| crystal | space group | system | method | remark | result | lab value |
|---|---|---|---|---|---|---|
| AlB2-type BaGa2 | P6/mmm | - | WC | - | calculated band gap 0.00 eV | - |
| Ba₂CaPd₃Bi₄ | #115 | - | MGGAC | - | mean density of states in a window of roughly ±0.4 eV centred on EF 0.457 states/eV per atom | - |
| RbAuC₂ | #123 | (110) slab, 12.6-Å-thick slab | r²SCAN | - | E_vac − E_CBM 2.57 eV | - |
| AuIn4Sb | R-3m | (11-20) surface, 4.6 Å film | PBEsol | doubtful | work function φ 4.25 eV | - |
| perovskite CaSnO₃ | - | (100) slab, 5.7-Å-thick slab | rigid-ion Morse (force field) | - | specific surface energy 1.75 J/m^2 | - |
| MgAl2O4 | Cmcm | S substituting for O (next to 4 Al), 4.17% S | HSE06 | - | cell parameter a 2.829 Å; cell length b 9.345 Å; lattice parameter c 9.396 Å; mean dopant–neighbour distance over the 4 closest atoms 2.187 Å; relative change in volume per atom 4.532 % | - |
| Pd₃Se₄ | #12 | - | PBEsol | - | bulk elastic modulus 94 GPa | - |
| Fe₃Ga | #223 | neutral Ga vacancy, supercell size: 32 atoms, chemical potential limit: Ga-rich | PBEsol | - | defect formation energy 3.30 eV | - |
| NbPd₉Ag₂ | #123 | Au dopant on a Pd site (site 1 of 4), 1 in every 18 substituted | r2SCAN+SOC | doubtful: it includes the strain energy of another functional's geometry | energy of substitution 0.30 eV | - |
| Tl₅BiTe₄ | #12 | (100) slab, 9.6-Å-thick slab | HSE06 | - | VBM depth below vacuum 3.97 eV | - |
| Ti₄GeN₃ | #194 | - | MACE-MPA-0 (machine-learned potential) | - | bulk elastic modulus 215 GPa | - |
| InSnBi | #156 | - | r2SCAN+SOC | - | calculated band gap 0.00 eV | - |
| HfTiAl₄ | #216 | Pb dopant on an Al site, 1 in every 32 substituted | r2SCAN+SOC | doubtful | energy of substitution 2.55 eV | - |
| Ti₄CrPd₃ | #123 | neutral Cr vacancy, supercell size: 32 atoms | PBEsol | - | mean density of states in a window of roughly ±0.4 eV centred on EF 1.169 states/eV per atom | - |
| Zn4Se3Te | Amm2 | neutral Zn vacancy (next to 2 Se and 2 Te), 32-atom cell, from the pure elements | HSE06 | doubtful: it includes the strain energy of another functional's geometry | defect formation energy 3.42 eV | - |
| Mg₄IrRh₃ | #166 | - | SevenNet-l3i5 (machine-learned potential) | - | single-crystal elastic constant C44 35.45 GPa; VRH Poisson's ratio 0.367; longitudinal sound velocity vl (polycrystalline) 4.766 km/s; shear sound speed (polycrystalline) 2.182 km/s; elastic Debye temperature θD 295.1 K | - |
| TiSi₃TaC₅ | #156 | neutral Li at an interstitial site, 40-atom supercell, referenced to the pure elements | MACE-MPA-0 (machine-learned potential) | - | defect formation energy 0.71 eV | - |
| Zr₃Ti₃Ge₂P | #189 | - | PBEsol | - | enthalpy of formation -1.02 eV per atom | - |
| Hf₃TiS₈ | #166 | freestanding sheet, 2 ML | HSE06+D3 | - | calculated smallest direct gap 1.492 eV | - |
| 6R-TaS₂ | #160 | - | LDA | - | mean density of states in a window of roughly ±0.4 eV centred on EF 0.530 states/eV per atom | - |
| TaNb₂WSe₈ | #44 | neutral Se vacancy (site 2 of 4), supercell size: 24 atoms | vdW-DF | doubtful: the cell's symmetry or starting geometry may have kept it from a lower structure | mean density of states in a window of roughly ±0.4 eV centred on EF 0.440 states/eV per atom | - |
| HfSeTe | #164 | freestanding sheet, 5 ML | rev-vdW-DF2 | doubtful | work function φ 4.93 eV | - |
| VSe₂ | #160 | freestanding sheet, 1L nanosheet | LDA | - | work function φ 5.75 eV | VSe2 (P-3m1): work function 5 eV (film, 1 layer, 300 K, synchrotron photoemission) |
| CuSe₂Cl | #14 | freestanding sheet, 3 ML | r2SCAN+D3(BJ)-ATM | - | cleaving energy 0.28 J/m^2 | - |